Calculated properties

monoclinic AlGaO₃ in C2/m, no. 12 by PBEsol -> average volume per atom 10.1 Å3/atom
sillimanite (Al₂O₅Si) in Pnma, no. 62 by SevenNet-0 (machine-learned potential) -> average volume per atom 10.7 Å3/atom [measured: volume 10.37 Å³/atom (diffraction)]
NbBGe2 in R3m, at 15 GPa by SevenNet-0 (machine-learned potential) -> average volume per atom 14.1 Å3/atom
Zn3S2Se in Cm, -0.8% uniaxial strain along [100] by r²SCAN -> reciprocal of the direction-averaged inverse hole effective mass 0.422 m_0, strain energy per atom 0.396 meV/atom, axial stress under uniaxial loading (tensile positive) -0.722 GPa